orthorhombic LiCo₅F₁₂ (Cmmm) / r2SCAN+U / cell volume per atom 11.3 Å3/atom
CaPtAl (Pnma) / r2SCAN meta-GGA / cell volume per atom 19.9 Å3/atom [measured: volume 19.82 Å³/atom (293 K, diffraction)]
CsCoUSe3 (P21/m) / r2SCAN+rVV10 / cell volume per atom 30.5 Å3/atom
triclinic C₉H₁₂Br₂CuN₄O₃ (P1̄) / r2SCAN+rVV10 / cell volume per atom 10.3 Å3/atom
TlMgVBr6 (C2) / r2SCAN+U+rVV10 / cell volume per atom 31.1 Å3/atom
cubic Ca₆Fe₇V₃O₂₄ (I4̄3d) / r2SCAN+U / cell volume per atom 12.1 Å3/atom
Mo2Fe6P3 (Pmmn) / r2SCAN meta-GGA / cell volume per atom 12.1 Å3/atom
cubic MnPd₂Au (Fm3̄m) / r2SCAN meta-GGA / cell volume per atom 15.7 Å3/atom
monoclinic La₆Bi₂As₃Te (C2/m) / r2SCAN+rVV10 / cell volume per atom 32.3 Å3/atom
monoclinic Rb₂ThUS₆ (P2₁/c) / r2SCAN+rVV10 / cell volume per atom 28.9 Å3/atom
trigonal Rb₃Li₂AgF₉ (P3̄m1) / r2SCAN meta-GGA / cell volume per atom 14.9 Å3/atom
tetragonal Ni₂RhAu (P4/mmm) / r2SCAN meta-GGA / cell volume per atom 13.2 Å3/atom